Computed values

Within MACE-MPA-0 (machine-learned potential), Ta₅CrMn₆ (Immm) is found to have a volume per atom of 13.9 A^3/atom.
Within r2SCAN+D3(BJ), CN₂OSe₂ (P2₁2₁2₁) (external pressure of 2 GPa) is found to have a hole effective mass (harmonic mean over directions) of 2.423 m₀.
MnCu3Te2Se2 (Cmm2) was studied in PBEsol+DMFT, where its largest local d moment surviving at long times in the paramagnet equals 3.288 μ_B and its largest unscreened (instantaneous) d-shell local moment equals 3.615 μ_B.
Within SOGGA, Ag2InH5 (Cmcm) is found to have an average DOS within approximately ±0.4 eV of the Fermi level of 0.121 states/eV per atom.
Within MACE-MPA-0 (machine-learned potential), BaErP₂O₈ (P3̄m1) is found to have a lowest optical phonon frequency at Γ (imaginary shown as negative) of 35.68 cm⁻¹.
InSbS₃Se (P1) was studied in DFT-PBEsol (remark: doubtful: it relaxed to a cell whose proportions differ from the given one's by over 8%; without LO-TO splitting), where its highest Γ-point phonon frequency equals 357 cm⁻¹.
Within DFT-r2SCAN, Nb₂AlC (P6₃/mmc) (lattice parameters set to Zr₂AlC values) is found to have an average nearest-neighbor distance of 2.472 angstrom and an avg. NN distance at the Nb site (3 neighbors) of 2.260 angstrom.
ordered ZrSe₀.₇₅S₀.₂₅ (C2) was studied in revTPSS (remark: doubtful: it includes the strain energy of another functional's geometry), where its ΔH_f equals -1.54 eV atom⁻¹.
Ta₂Nb₃Pd (Cmmm) was studied in r2SCAN+rVV10, where its volume per atom equals 17.3 A^3/atom.
C₉Fe₃O₉Te₂ (P1̄) was studied in DFT-HSE06, where its electron effective mass equals 4.93 m₀.
Within PET-OMat-S (machine-learned potential), La₄Ag₂MgGa (R3̄m) is found to have a bulk elastic modulus of 45 GPa.
Sr₂ZnO₂Cl₂ (C2/m) was studied in DFT-PBEsol, where its volume per atom equals 19.9 A^3/atom.
Within MACE-MPA-0 (machine-learned potential), RhAuCd₂In₂ (P4/mmm) is found to have a volume per atom of 23.1 A^3/atom.
Measurements on SiO2 (C2/c) find a volume of 12.71 Å³/atom (diffraction). coesite (silicon(IV) oxide) was studied in Vashishta (force field), where its volume per atom equals 11.8 A^3/atom.
RhAlCu₂ (Pmm2) (-2% (001) biaxial strain) was studied in optPBE-vdW, where its volume per atom equals 13.2 A^3/atom.
Within HISS, LuAuPd₄ (F4̄3m) is found to have an average DOS within approximately ±0.2 eV of the Fermi level of 0.433 states/eV per atom.
2H-ScCuO₂ (ε_[0001] = +0.75%, uniaxial) was studied in DFT-r2SCAN (remark: doubtful), where its hole effective mass (harmonic mean over directions) equals 1.891 m₀.
Within DFT-r2SCAN, Ti3Zn (I4/mmm) is found to have a ΔH_f of -0.11 eV atom⁻¹.
Experiment gives GaTe (C2/m) a bulk modulus of 36.1 GPa (high-pressure diffraction). rock-salt GaTe (Fm-3m) was studied in MACE-MPA-0 (machine-learned potential), where its bulk elastic modulus equals 49 GPa.
Within DFT-r2SCAN, A15 V₃Pd is found to have an average DOS within approximately ±0.2 eV of the Fermi level of 1.502 states/eV per atom.
Within Stillinger-Weber (force field), ordered Cd₀.₅Zn₀.₅Te (P3m1) is found to have a volume per atom of 31.0 A^3/atom.
Co₈Fe₄AlSi₃ (Pm3̄m) (-3% (001) biaxial strain) was studied in DFT-r2SCAN, where its net magnetization equals 1.43 μB/atom.
Within DFT-r2SCAN, FeRu₄In₅ (P4/mmm) (lattice parameters set to FeCo₄In₅ values) is found to have a theoretical VBM–CBM gap of 0.00 eV.
Within DFT-HSE06, lanthanum orthoarsenate (LaAsO₄) (I4₁/amd) (-3% (001) biaxial strain) is found to have a unit-cell parameter a of 7.181 angstrom, a c-axis lattice parameter of 6.707 angstrom, a crystallographic density D_x of 5.336 g cm⁻³, an average nearest-neighbor distance of 1.801 angstrom, a shortest La–neighbor distance in the first coordination shell of 2.374 angstrom and a distance from lanthanum to the furthest atom in its first coordination sphere of 2.611 angstrom.
Within DFT-HSE06, Cd₅HgS₃Te₃ (Cm) (-1.6% (001) biaxial strain) is found to have a unit-cell parameter a of 16.04 angstrom, a unit-cell parameter b of 4.343 angstrom, a c-axis lattice parameter of 10.64 angstrom, a crystallographic density D_x of 5.770 g cm⁻³, an average nearest-neighbor distance of 2.621 angstrom and a shortest Hg–neighbor distance in the first coordination shell of 2.594 angstrom.
neptunium trihydride (NpH₃) (P3̄m1) (+1.2% (0001) biaxial strain) was studied in DFT-r2SCAN (remark: doubtful: the result may have an error that comes from the set-up or the analysis), where its maximum atom-resolved spin moment equals 2.967 μ_B.
Within MACE-MPA-0 (machine-learned potential), Ba₂PdTe (R3̄m) is found to have a volume per atom of 40.0 A^3/atom.
Hf2FeCoNi2GaAl (Pmm2) was studied in MVS, where its average DOS within approximately ±0.2 eV of the Fermi level equals 0.492 states/eV per atom, its spin polarisation in the vicinity of the Fermi level equals 15.49 % and its maximum atom-resolved spin moment equals 1.455 μ_B.
Within PET-OMat-S (machine-learned potential), Pd₂Sn₃Pb (Pn3̄m) is found to have a lowest optical phonon frequency at Γ (imaginary shown as negative) of 32.62 cm⁻¹.
InYAl2N4 (P3m1) (+3% biaxial strain in the (0001) plane, other dimensions held) was studied in DFT-PBEsol (remark: doubtful), where its ε_∞ (isotropic average) equals 6.584 and its long-wavelength index of refraction (isotropic average) equals 2.566.
Within DFT-HSE06, Al₂Ti₂O₇ (C2/c) (ε_[001] = +2.25%, uniaxial) is found to have a theoretical minimum direct band gap of 5.548 eV.
A sheet of Sn2SeTe (on the lattice of Ge2SeTe) was studied in DFT-HSE06, where its theoretical VBM–CBM gap equals 0.00 eV.